First-principles data

| crystal | space group | theory | formation energy per atom [eV per atom] | experiment |
|---|---|---|---|---|
| UMn2C | No. 129 | r²SCAN+rVV10 | 0.04 | - |
| Li4OsTaO7 | P1 | r2SCAN | -2.20 | - |
| claudetite II (arsenic trioxide) | - | r²SCAN+D4 | -1.29 | formation enthalpy = -654.7 kJ/mol (298.15 K, critical compilation of thermochemical measurements) |
| V3Cr2Al2C3 | No. 166 | r2SCAN | -0.41 | - |
| tolbachite (CuCl2) | C2/m | r²SCAN+D4 | -0.78 | formation enthalpy = -220.1 kJ/mol, or -0.7604 eV/atom (298 K) |
| antimony trifluoride | No. 221 | r²SCAN+rVV10 | -2.30 | SbF3 (orthorhombic, Ama2): formation enthalpy = -915.5 kJ/mol (298 K) |
| ordered Rb0.5Na2.5As | No. 71 | HSEsol | -0.41 | - |
| silicon disulfide | No. 22 | r²SCANh | -0.73 | SiS2 (Ibam): formation enthalpy = -250.6 kJ/mol (298 K) |
| Li2VS2 | No. 164 | r2SCAN | -1.36 | - |
| TiMn3P2 | No. 31 | r2SCAN | -0.79 | - |
| barium diuranate | No. 139 | r2SCAN | -3.23 | BaU2O7 (I41/amd): formation enthalpy = -3237.2 kJ/mol (298.15 K, solution calorimetry) |
| Y2FeO5 | C2 | r²SCAN+U | -2.99 | - |
| ScCrI6 | No. 146 | r²SCAN+rVV10 | -1.03 | - |
| BaMg2(PO4)2 | No. 147 | r2SCAN | -2.94 | - |
| cinnabar (mercury sulfide) | - | r²SCAN+D4 | -0.25 | formation enthalpy = -58.2 kJ/mol (298 K, red form) |
| ordered MoTe1.4Se0.6 | No. 8 | r²SCAN+rVV10 | -0.42 | - |
| FeCr3S6 | I41/amd | r2SCAN | -0.91 | - |
| MgCuAu8 | No. 83 | r2SCAN | -0.17 | - |
| HgVO3 | No. 2 | r²SCAN+rVV10 | -1.91 | - |
| Ta3SiN | No. 63 | r2SCAN | -0.84 | - |
| strontium diazenide | No. 139 | r²SCAN+rVV10 | -0.73 | - |
| Hf4Zr2Ni3 | No. 140 | PBE | -0.33 | - |
| Bi2GaAlO6 | No. 146 | r²SCAN+rVV10 | -2.03 | - |
| ordered Cs0.5Na0.5O | No. 59 | r2SCAN | -1.12 | - |